Formula, Symmetry, System, Functional, Remark, Result, experimental value
tetragonal Be3Se4Zn, I-42m, -, HSE06, -, volume 18.4 Å³/atom, -
trigonal AlNaO4Si, P-3, -, r2SCAN+U, -, volume 12.0 Å³/atom, "AlNaO4Si (P32): volume = 13.44 Å³/atom (300 K, diffraction)"
LiAgMnS2, Fdd2, -, HSE06, from a coarse k-mesh, mean altermagnetic splitting in HSE06 0.075 eV, -
orthorhombic B3MoTi, Cmcm, -, r2SCAN, -, shear modulus 237.7 GPa; Young's modulus 561 GPa, -
CdPt(BO3)2, R-3, -, r2SCAN with spin-orbit coupling, -, spin splitting at the valence edge in r2SCAN 0.000 meV; Rashba coefficient of the valence edge in r2SCAN 0.00 eV Å; spin splitting at the conduction edge in r2SCAN 0.000 meV; Rashba coefficient of the conduction edge in r2SCAN 0.00 eV Å; valley splitting of the valence edge in r2SCAN 0.000 meV, -
monoclinic Li3Mn2NiO6, C2, -, r2SCAN+U, -, density 4.50 g/cm³; energy above competing phases 24 meV/atom, -
tetragonal CaCs2H4, I4/mmm, -, r2SCAN, -, volume 23.5 Å³/atom, -
rhombohedral Cl6GdNa3, R-3, -, PBE, -, volume 28.5 Å³/atom, -
monoclinic AlNaO4Ti, Pm, non-spin-polarized, r2SCAN, -, theoretical least direct gap 2.14 eV, -
tetragonal Be2Ni5V, P4/mmm, -, r2SCAN, -, shear modulus 109 GPa; Young's modulus 279 GPa, -
Sr2Bi2Te5, P-3m1, -, HSE06, -, theoretical least direct gap 1.08 eV, -
hexagonal BLuRu3Si, P6/mmm, -, r2SCAN, -, volume 14.3 Å³/atom, -
triclinic F12K4MnPd3, P-1, -, HSE06, -, magnetic moment 0.15 μB/atom, -
tetragonal In5IrK, P4/mmm, -, r2SCAN, -, shear modulus 31 GPa; Young's modulus 77 GPa, -
hexagonal F2Pb, P6_3mc, -, HSE06, -, formation energy -2.34 eV/atom, F2Pb (phase not stated): formation enthalpy = -677 kJ/mol (298 K)
Ca2CrNbO6, P21/c, -, a test of r2SCAN+U's magnetic order (no splitting calculated), -, mean altermagnetic splitting in HSE06 0.000 eV, -